Formula & Symmetry & lab value & Method & Remark & Result \\
\hline
InAlSb2 & I-42d & - & HSE06 & - & calculated lowest direct bandgap 1.34 eV; calculated E$_g$ (with SOC) 1.10 eV \\
CuAu-ordered InAlAs2 & P-4m2 & - & HSE06 & - & calculated lowest direct bandgap 1.53 eV; calculated E$_g$ (with SOC) 1.42 eV \\
AuCa$_2$N & #166 & - & HSE06 & - & calculated lowest direct bandgap 1.33 eV; calculated E$_g$ (with SOC) 1.21 eV \\
RbLi2Sc3O6 & P63/mmc & - & HSE06 & - & calculated lowest direct bandgap 5.99 eV \\
Li2SrAl2O2N2 & P42/m & - & HSE06 & - & calculated lowest direct bandgap 5.00 eV \\
TlY2Cl7 & P21/c & - & HSE06 & - & calculated lowest direct bandgap 5.70 eV; calculated E$_g$ (with SOC) 5.41 eV \\
As$_4$Ga$_3$LiZn & #111 & - & HSEsol & - & calculated lowest direct bandgap 1.12 eV; calculated E$_g$ (with SOC) 1.03 eV; mass density 5.23 g/cm3; energy relative to competing phases 56 meV/atom \\
CoMnO$_{10}$Si$_2$Sr$_2$ & #2 & - & HSE06 & - & calculated lowest direct bandgap 2.05 eV \\
Cr$_2$Ge$_3$O$_{12}$ & #82 & - & HSE06 & - & calculated lowest direct bandgap 4.41 eV; calculated E$_g$ (with SOC) 4.29 eV \\
Ru$_2$SbTaTeZr & #115 & - & r²SCAN & - & calculated lowest direct bandgap 1.35 eV \\
CdGe$_3$O$_7$ & #2 & - & HSE06 & - & calculated lowest direct bandgap 3.26 eV; calculated E$_g$ (with SOC) 3.19 eV \\
HO$_5$Rb$_5$Si & #12 & - & r²SCAN & - & calculated lowest direct bandgap 3.42 eV \\
zirconium pyrovanadate & #205 & optical gap 2.05 eV (ceramic, 298 K, UV-vis absorption), density 3.0223 g/cm³ (cubic, ceramic, 300 K, XRD Rietveld refinement) & HSE06 & - & calculated lowest direct bandgap 4.18 eV; mass density 2.88 g/cm3; energy relative to competing phases -75 meV/atom \\
burnt lime & #194 & CaO (phase not stated): smallest direct gap 6.93 eV (85 K, from exciton states) & HSE06 & - & calculated lowest direct bandgap 5.56 eV \\
lanthanum oxide iodide & #129 & optical gap 4.82 eV (powder, diffuse reflectance edge) & HSE06 & - & calculated lowest direct bandgap 4.70 eV \\
Cd$_3$F$_{12}$Pm$_2$ & #147 & - & HSE06 & 4f levels left out & calculated lowest direct bandgap 5.81 eV; calculated E$_g$ (with SOC) 5.76 eV \\